Calculations on Cu2Ga2STe3 (C2) (+3.6% shear strain between [100] and [010]) with PET-OMat-S+D3(BJ) (machine-learned potential) yield a strain energy per atom of 3.626 meV/atom and a shearing stress (τ) of 1.328 GPa. With GGA-PBEsol, we obtain for ordered Mg0.8Cd0.2Se (R3m) a C13 of 33.96 GPa, a C33 of 77.30 GPa, a C44 of 13.07 GPa, a Poisson's ratio (Voigt–Reuss–Hill average) of 0.360, a longitudinal wave speed c_L in a polycrystal of 4.269 km/s and a polycrystalline transverse sound velocity of 1.996 km/s. Calculations on tetragonal BaO2 (I4/mmm) (+2.4% shear strain between [001] and [110]) with PBEsol0 yield a theoretical energy band gap of 4.44 eV. With GGA-PBEsol, we obtain for V4CrFe (P4/mmm) (+1% (001) biaxial strain) a lowest q = 0 optical phonon frequency ν_opt (minus sign if imaginary) of 111.6 cm^-1. With HSE03, we obtain for Hf3VC4 (Pm-3m) a cell volume per atom of 11.6 Å³ per atom. Calculations on Ga5N2AsSb2 (R3m) with PET-OMat-S (machine-learned potential) yield a C44 of 23.58 GPa, a Poisson's ratio (Voigt–Reuss–Hill average) of 0.382, a longitudinal wave speed c_L in a polycrystal of 3.732 km/s, a polycrystalline transverse sound velocity of 1.634 km/s and a Θ_D (elastic) of 199.8 K. Calculations on NaLiBeS2 (Ima2) with GGA-PBEsol (remark: doubtful: the cell and its end members may not have kept one structure) yield a ΔE_mix vs. Ibam Na2BeS2 and Ibam Li2BeS2 of 25.30 meV/atom. With DD-RSH-CAM, we obtain for YZnNS (R-3m) a theoretical energy band gap of 2.12 eV. Calculations on PtSeSO8 (Cm) (+1.6% (010) biaxial strain) with r²SCAN+D3(BJ) yield a cell parameter a of 9.921 angstrom, a c-axis lattice parameter of 4.727 angstrom, a calculated density of 4.791 g/cm³, a mean nearest-neighbour distance of 1.607 angstrom, a d_min(O–first shell) of 1.418 angstrom and a maximum distance from O to its first-shell neighbors of 1.717 angstrom. With GGA-PBEsol, we obtain for Ta2W2MoN5 (P3m1) (+1.6% [0001] uniaxial strain) a cell volume per atom of 10.3 Å³ per atom. With GFN1-xTB (tight binding), we obtain for Al3BP3As (Pmm2) (+1% biaxial strain parallel to (001), zero out-of-plane strain) a strain energy per atom of 2.078 meV/atom and a mean biaxial stress (tension positive) of 1.692 GPa. Calculations on AgIO3 (R3m) with r²SCAN+D4 yield a lowest q = 0 optical phonon frequency ν_opt (minus sign if imaginary) of -87.20 cm^-1, an average electronic part of the relative permittivity of 4.242, a long-wavelength refractive index n_∞ averaged over polarisation directions of 2.060 and an optical anisotropy Δn (n_e − n_o) of -0.164. With GGA-PBEsol, we obtain for Bi4O7 (P-1) (-3% (100) biaxial strain) a lowest q = 0 optical phonon frequency ν_opt (minus sign if imaginary) of 53.24 cm^-1. Calculations on Ba2BiTaO6 (C2/m) with SCAN (remark: doubtful: it includes the strain energy of another functional's geometry) yield a formation energy from the elements of -2.80 eV per atom. Calculations on rhombohedral perovskite lanthanum aluminium oxide with r²SCAN yield a lowest q = 0 optical phonon frequency ν_opt (minus sign if imaginary) of 33.50 cm^-1, a directionally averaged lattice thermal conductivity κ_L at room temperature of 10.46 W/m·K, a phonon thermal conductivity perpendicular to the c-axis at room temperature of 9.750 W/m·K, a lattice thermal conductivity in the c direction at room temperature of 11.89 W/m·K and a mean κ_lat of the monoisotopic crystal at room temperature of 10.47 W/m·K. Experimentally, it has a thermal conductivity of 11.5 W/(m K) (295 K, dc heated bar) and a thermal conductivity of 9 W/(m K) (295 K). Calculations on Si2ZrTiO8 (Cmm2) with HSE yield a cell volume per atom of 9.6 Å³ per atom.